Simulation summary

## ordered Mg₀.₂₅Cd₀.₂₅Zn₀.₅Te₀.₂₅S₀.₇₅ (Cm, No. 8)
r²SCAN results
formation energy: -1.0 eV per atom

## ordered Mg₀.₅Hg₀.₅Se (P-4m2, No. 115), (001) biaxial strain, ε = +2.4%
PBEsol results
remark: without LO-TO splitting
ω_max(Γ): 275 cm-1

## Zr₆PtSi₂ (P-62m, No. 189)
PET-MAD-S 1.6 (machine-learned potential) results
remark: without LO-TO splitting
ω_max(Γ): 296 cm-1

## CaIn2O4 (Cmcm), +1% biaxial strain in the (100) plane
r²SCANh results
calculated Eg^dir: 3.207 eV
strain energy: 2.634 meV/atom
direction-averaged in-plane stress σip (positive for tension): 3.329 GPa
experimental value: unstrained CaIn2O4 (orthorhombic, Pnma): band gap = 3.88 eV (powder, diffuse reflectance)

## TiIrZn₂ (F-43m, No. 216)
vdW-DF results
formation energy: -0.5 eV per atom

## InS (Pnnm, No. 58), (100) biaxial strain, ε = +0.5%
r²SCAN results
longest S–neighbour distance in the first coordination sphere: 2.563 Å
perpendicular strain ε⊥ along the (100) normal: -1.149 %

## YScCu₂Si₂ (Imm2, No. 44)
r²SCAN+D3(BJ) results
remark: doubtful: the cell and its end members may not have kept one structure
formation energy referenced to the P63/mmc phases of YCuSi and ScCuSi: 27.69 meV/atom

## Cd3HgSSe2Te (Cm)
r²SCAN results
avg. distance from Cd to its 4 NNs: 2.675 Å
avg. distance from Hg to its 4 NNs: 2.697 Å

## Zn2InNO2 (Cmc21)
vdW-DF-cx results
V/N: 13 Å³/atom

## CuAu-ordered CuAlSe₂, -1.6% uniaxial deformation along [110]
TASK results
remark: doubtful: the cell may not be fully relaxed
calculated Eg^dir: 2.569 eV
experimental value: unstrained CuAlSe2 (chalcopyrite, I-42d): band gap = 2.67 eV

## NaAgHgGeSSe₃ (P1, No. 1), (010) biaxial strain, ε = -2%
PET-OMat-S (machine-learned potential) results
V/N: 27 Å³/atom

## Hf2AlN3 (Immm)
r²SCAN results
remark: without LO-TO splitting
ω_max(Γ): 664 cm-1

## Mg₂Zn₃CdO₆ (P1, No. 1)
WC results
formation energy referenced to the Cc phases of MgZn₂O₃ and MgCd₂O₃: 11.29 meV/atom

## La₃GeSe₂ (C2/m, No. 12)
HSE06 results
DOS near EF (about ±0.4 eV): 0.287 states/eV per atom

## InAl3P2As2 (R3m), -1% biaxial strain in the (0001) plane
PBEsol results
V/N: 22 Å³/atom

## La₃LuS₆ (P3m1, No. 156)
PBEsol results
formation energy: -2.1 eV per atom